First-principles data

crystal & space group & case & theory & remark & result & measured \\
\hline
triclinic PbSnS2 & P-1 & neutral Sn-site vacancy (VSn), 32-atom cell & vdW-DF-cx & doubtful: the cells may differ in a second way, such as a distortion that only some of them made, so their differences needn't come from the stated change & calculated widest gap near the Fermi level 0.275 eV; calculated gap between filled and empty levels 0.275 eV & undoped PbSnS2 (Pnma): optical gap = 1.05 eV \\
scheelite-type YVO4 & I41/a & Fe-on-vanadium substitution (Fe(V)), 1 in 4 & M06-2X & - & calculated widest gap near the Fermi level 4.616 eV; calculated gap between filled and empty levels 4.616 eV; net spin moment of the cell 3 μB; largest spin moment on one atom 3.263 μB & undoped YVO4 (zircon, I41/amd): band gap = 3.8 eV (single crystal, optical absorption and reflectance) \\
monoclinic Ge7S2Se4Te & Cm & neutral S-site vacancy (VS) (site 1 of 2), 42-atom cell & HSE & - & calculated widest gap near the Fermi level 0.256 eV; calculated gap between filled and empty levels 0.256 eV & - \\
monoclinic Pb4SnS3Se2 & Cm & Cl-on-Se substitution (ClSe) (next to 6 Pb), 1 in 6 & HSE & - & calculated widest gap near the Fermi level 0.643 eV; calculated gap between filled and empty levels 0.000 eV & - \\
cubic Tl2PtCl6 & Fm-3m & Fe-on-Pt substitution (FePt), 1 in 4 & r2SCAN+rVV10 & - & calculated widest gap near the Fermi level 0.947 eV; calculated gap between filled and empty levels 0.000 eV & - \\
orthorhombic UH2O4 & Cmce & Pu-on-U substitution (PuU), 1 in 8 & HSE & doubtful & calculated widest gap near the Fermi level 2.853 eV & - \\
tetragonal Ga2Al4P3Sb3 & P-4m2 & - & WC & - & calculated widest gap near the Fermi level 0.379 eV; calculated gap between filled and empty levels 0.379 eV & - \\
rhombohedral K2SrSnBr6 & R3 & neutral K interstitial (K(i)), 30-atom cell & PBEsol+D3(BJ) & - & calculated widest gap near the Fermi level 2.698 eV; calculated gap between filled and empty levels 0.438 eV & - \\
Hg2GeSe4 & I-4 & - & DFT-LDA & - & calculated widest gap near the Fermi level 0.326 eV; calculated gap between filled and empty levels 0.326 eV & band gap = 1.17 eV (low-temperature tetragonal) \\
tetragonal Sr2SnO4 & P42/ncm & Lu-on-Sn substitution (LuSn), 1 in 4 & HSE & - & calculated widest gap near the Fermi level 3.509 eV; calculated gap between filled and empty levels 0.772 eV; net spin moment of the cell 1 μB; largest spin moment on one atom 0.349 μB & undoped Sr2SnO4 (Cmce): optical gap = 4.6 eV (roughly, at an unstated temperature, by optical absorption) \\
Ruddlesden-Popper Ba2SnO4 & - & Li-on-Sn substitution (LiSn), 1 in 5 & DFT-LDA & - & calculated widest gap near the Fermi level 2.857 eV; calculated gap between filled and empty levels 0.000 eV & - \\
Rb2K2HgP2 & R-3m & - & PBEsol+D3(BJ) & - & calculated widest gap near the Fermi level 0.624 eV; calculated gap between filled and empty levels 0.624 eV & - \\
triclinic In3GaSe4 & P1 & - & r2SCAN+D4 & - & calculated widest gap near the Fermi level 0.888 eV; calculated gap between filled and empty levels 0.888 eV & - \\
tetragonal BeAg2SnSe4 & I-4 & Cl-on-Se substitution (ClSe), 1 in 16 & GW (G₀W₀@r2SCAN) & - & calculated widest gap near the Fermi level 0.507 eV; calculated gap between filled and empty levels 0.507 eV & - \\
monoclinic InAl3AsSb3 & Pm & Te-on-Sb substitution (TeSb) (next to 2 Al and 2 In), 1 in 12 & HSE & - & calculated widest gap near the Fermi level 0.859 eV; calculated gap between filled and empty levels 0.000 eV & - \\
tetragonal MgBeSi2As4 & I-4 & neutral Mg antisite on the Be site (MgBe), 64-atom cell & GW (G₀W₀@r2SCAN) & - & calculated widest gap near the Fermi level 1.724 eV; calculated gap between filled and empty levels 1.724 eV & - \\